Computed values

PET-OMat-S (machine-learned potential) predicts that FeIn3 [#136] (with the lattice vectors of RuIn3) has a lowest optical phonon at the zone centre (negative if imaginary) of 35.56 cm⁻¹.
HISS gives TiAl3Co4 [Im-3m] a volume of 11.3 Å³ per atom.
DFT-PBEsol predicts that YInS3 [R3c] has a formation energy of -1.32 eV per atom.
DFT-r2SCAN predicts that FeSbV [#194] (remark: doubtful) has a formation energy of 0.19 eV per atom.
DFT-HSE06 predicts that AgKPRb [#11] has a lattice constant a of 6.316 Å, a lattice constant b of 6.091 Å, a lattice constant c of 6.514 Å, a density of 3.610 g/cm³, a mean distance to the nearest neighbour of 2.932 Å and a β of the conventional cell of 104.8 °.
DFT-r2SCAN predicts that GaIn3N5Y [#160] has a mean electron effective mass of 0.11 electron masses.
DFT-HSE06 predicts that GaNbTi2 [#225] has a density of states within about 0.2 eV of the Fermi level of 0.621 states/eV per atom and a mean Fermi velocity of 4.927 10⁵ m/s.
DFT-r2SCAN gives O3W [#60] a volume of 13.5 Å³ per atom. Experimentally, O3W (P21/c) has a volume of 13.24 Å³/atom (diffraction).